First-principles data

When In<sub>6</sub>PAs<sub>5</sub> (Pm) (shear strain of +4.5% between the [001] and [100] directions) is calculated with r2SCAN (remark: doubtful: the gap is so narrow that the bands may be crossed or inverted), the calculated band gap is 0.13 eV.
When ordered Ga<sub>0.25</sub>In<sub>0.75</sub>As (R3m) is calculated with PET-MAD-S 1.6 (machine-learned potential), the atomic volume is 27.0 A^3/atom.
We ran PET-OMat-S (machine-learned potential) on BiCe2O2 (No. 139) ((100) biaxial strain, ε = +1.5%) and found that its atomic volume is 21.7 A^3/atom. As measured, unstrained BiCe2O2 (I4/mmm) has a volume of 22.35 Å³/atom (diffraction).
When Ag (Im-3m) is calculated with PBE, the atomic volume is 17.9 A^3/atom. When Ag (Fm-3m) is measured, the volume is 17.05 Å³/atom (293 K, diffraction).
We ran PET-OMat-S (machine-learned potential) on Sb (P4/mmm) and found that its E − E(Pm-3m) is 0.00 meV atom⁻¹.
When Sr2Ti2O3Se3 (Cmmm) (at 1.5 GPa) is calculated with PBE, the atomic volume is 18.4 A^3/atom.
When Al<sub>2</sub>Ti (Fm-3m) is calculated with PBEsol, the average Fermi velocity is 4.129 10⁵ m/s.
When monoclinic CaC<sub>2</sub>-II is calculated with LDA, the atomic volume is 14.9 A^3/atom. When CaC2 (P-1) is measured, the volume is 16.32 Å³/atom (diffraction).